ZrHg3 (Pm-3m, no. 221); DFT (PBEsol) (remark: without LO-TO splitting); highest optical phonon frequency at Γ: 136 cm-1
L21 ScCu2Al; DFT (PBEsol) (remark: without LO-TO splitting); highest optical phonon frequency at Γ: 287 cm-1
NaTiS2 (R-3m); DFT (PBEsol) (remark: without LO-TO splitting); highest optical phonon frequency at Γ: 397 cm-1
LiF (Fm-3m), +0.5% uniaxial strain along [001]; DFT (PBEsol) (remark: without LO-TO splitting); highest optical phonon frequency at Γ: 307 cm-1 [experimental value: unstrained LiF (Fm-3m): highest zone-centre phonon = 305.2 cm⁻¹]
K4ZnP2 (R-3m, no. 166); PET-OMAD-S (machine-learned potential) (remark: without LO-TO splitting); highest optical phonon frequency at Γ: 416 cm-1 [experimental value: highest zone-centre phonon = 415 cm⁻¹ (powder, far-infrared absorption)]
LaIn3 (Pm-3m, no. 221); DFT (PBEsol) (remark: without LO-TO splitting); highest optical phonon frequency at Γ: 145 cm-1
rock-salt CsF; DFT (PBE) (remark: without LO-TO splitting); highest optical phonon frequency at Γ: 99 cm-1 [experimental value: CsF (Fm-3m): highest zone-centre phonon = 127 cm⁻¹ (film, far-infrared transmission)]
galena (PbS), pressurized to 1 GPa; DFT-LDA (remark: without LO-TO splitting); highest optical phonon frequency at Γ: 90 cm-1 [experimental value: PbS (Fm-3m) at ambient pressure: highest zone-centre phonon = 65.04 cm⁻¹ (300 K, zone-centre TO phonon)]
TiRhCoAl (P4mm, no. 99); DFT (PBEsol) (remark: without LO-TO splitting); highest optical phonon frequency at Γ: 400 cm-1
AuCu3-type YIn3 (Pm-3m, no. 221); PET-OMat-S (machine-learned potential) (remark: without LO-TO splitting); highest optical phonon frequency at Γ: 153 cm-1
ZrPdSi (F-43m, no. 216); DFT (PBEsol) (remark: without LO-TO splitting); highest optical phonon frequency at Γ: 268 cm-1
ω-Ti; GFN1-xTB (tight binding) (remark: without LO-TO splitting); highest optical phonon frequency at Γ: 281 cm-1
Li8PtO6 (R-3, no. 148); DFT (PBEsol) (remark: without LO-TO splitting); highest optical phonon frequency at Γ: 659 cm-1
CaC2 (I4/mmm), at 15 GPa; DFT (PBEsol) (remark: without LO-TO splitting); highest optical phonon frequency at Γ: 1895 cm-1 [experimental value: CaC2 (I4/mmm) at ambient pressure: highest zone-centre phonon = 1860 cm⁻¹ (powder)]
CsCl-type RuSi (Pm-3m, no. 221), +0.75% uniaxial strain parallel to [110]; DFT (PBEsol) (remark: without LO-TO splitting); highest optical phonon frequency at Γ: 249 cm-1
Cu2O (Pn-3m), +1.5% uniaxial strain along [001]; DFT (PBEsol) (remark: without LO-TO splitting); highest optical phonon frequency at Γ: 659 cm-1 [experimental value: unstrained Cu2O (cuprite, Pn-3m): highest zone-centre phonon = 605 cm⁻¹ (single crystal, infrared reflectance with Kramers-Kronig transformation)]
hcp Mg (P63/mmc, no. 194), pressurized to 0.5 GPa; DFT (PBEsol) (remark: without LO-TO splitting); highest optical phonon frequency at Γ: 257 cm-1 [experimental value: Mg (hcp, P63/mmc) at ambient pressure: highest zone-centre phonon = 7.23 THz, or 241 cm⁻¹ (290 K, Γ3+ mode, from force-constant fit to measured phonon data)]
Ni4GeSi3 (R3); DFT (PBEsol) (remark: without LO-TO splitting); highest optical phonon frequency at Γ: 373 cm-1
normal spinel Mg2TiO4 (Fd-3m); DFT (PBEsol) (remark: without LO-TO splitting); highest optical phonon frequency at Γ: 768 cm-1 [experimental value: Mg2TiO4 (alloy, Fd-3m): highest zone-centre phonon = 728 cm⁻¹ (Raman spectroscopy)]
rock-salt TiC (Fm-3m, no. 225), shear strain of +1.12% between the [110] and [001] directions; MEAM (force field) (remark: without LO-TO splitting); highest optical phonon frequency at Γ: 696 cm-1
L12 YPd3; DFT (PBEsol) (remark: without LO-TO splitting); highest optical phonon frequency at Γ: 192 cm-1
NaCl-type ZrB; DFT-LDA (remark: without LO-TO splitting); highest optical phonon frequency at Γ: 450 cm-1
rock-salt ScN, pressurized to 1.5 GPa; DFT (PBEsol) (remark: without LO-TO splitting); highest optical phonon frequency at Γ: 311 cm-1 [experimental value: ScN (Fm-3m): highest zone-centre phonon = 340.7 cm⁻¹ (film, spectroscopic ellipsometry)]
SiTaC2 (R-3m, no. 166); r2SCAN meta-GGA (remark: without LO-TO splitting); highest optical phonon frequency at Γ: 751 cm-1